Task: estimate the r2SCAN result for Ni7Co3 [C2/m].
Answer: magnetisation 1.19 T and spin polarisation at Fermi level -70 %

Q: What does r2SCAN+U give for PdNiBa2O5 [Cmc21]?
A: The magnetisation is 0.22 T and the spin polarisation at Fermi level is 23 %.

Task: estimate the r2SCAN+U result for K2Pu3O14Te2 [P-1].
Answer: magnetisation 0.20 T

Task: estimate the r2SCAN result for Ti7P2S2 [Imm2].
Answer: magnetisation 0.035 T and spin polarisation at Fermi level -3 %

Q: What does r2SCAN give for full-Heusler MnNi2Ge?
A: The magnetisation is 1.06 T and the spin polarisation at Fermi level is -21 %.

Task: estimate the r2SCAN+rVV10 result for NbMnS4 [P2/m].
Answer: magnetisation 0.37 T and spin polarisation at Fermi level 35 %

Q: What does r2SCAN give for Am2CN2Cl2 [C2/m]?
A: The magnetisation is 1.14 T.

Q: What does r2SCAN+U+rVV10 give for Ca3FeCl8 [C222]?
A: The magnetisation is 0.14 T.

Task: estimate the r2SCAN+rVV10 result for YCe2Cs3S6 [C2/m].
Answer: magnetisation 0.064 T

Task: estimate the r2SCAN result for ScLaCa2 [P4mm].
Answer: magnetisation 0.012 T and spin polarisation at Fermi level -13 %

Q: What does r2SCAN+rVV10 give for RaAm2Si2S8 [Cc]?
A: The magnetisation is 0.44 T.

Task: estimate the r2SCAN+U result for CeKRb2Br6 [P21/c].
Answer: magnetisation 0.029 T

Task: estimate the r2SCAN result for filled skutterudite Co4SrSb12.
Answer: magnetisation 0.060 T and spin polarisation at Fermi level 98 %

Task: estimate the r2SCAN+rVV10 result for PaCs2I2Cl4 [I4/mmm].
Answer: magnetisation 0.034 T

Task: estimate the r2SCAN+rVV10 result for ScBaSb [P4/nmm].
Answer: magnetisation 0.23 T and spin polarisation at Fermi level 64 %

Task: estimate the r2SCAN result for SrAgPuS3 [Cmcm].
Answer: magnetisation 0.41 T

Task: estimate the r2SCAN result for Y2AgGe2 [C2/m].
Answer: magnetisation 0.057 T and spin polarisation at Fermi level -37 %

Q: What does r2SCAN+rVV10 give for CrSAt [Pmmn]?
A: The magnetisation is 0.44 T.

Q: What does r2SCAN+rVV10 give for Yb(IO3)3·2H2O [P-1]?
A: The magnetisation is 0.051 T.

Task: estimate the r2SCAN+U result for Mn4Rb3F12 [Im-3m].
Answer: magnetisation 0.77 T and spin polarisation at Fermi level 100 %

Task: estimate the r2SCAN result for InAu5Ba12 [Immm].
Answer: magnetisation 0.00 T and spin polarisation at Fermi level 0.0 %

Q: What does r2SCAN give for Rh4RuCr [C2/m]?
A: The magnetisation is 0.15 T and the spin polarisation at Fermi level is 23 %.

Task: estimate the r2SCAN+rVV10 result for Na3Ac2PuTe6 [C2/m].
Answer: magnetisation 0.14 T

Task: estimate the r2SCAN+U result for MnNiBi2O6 [R3].
Answer: magnetisation 0.49 T
In experiments on MnNiBi2O6 (monoclinic rock-salt ordered double perovskite, C2), the saturation moment per atom is 0.41 μB (ceramic, 5 K, SQUID magnetometry).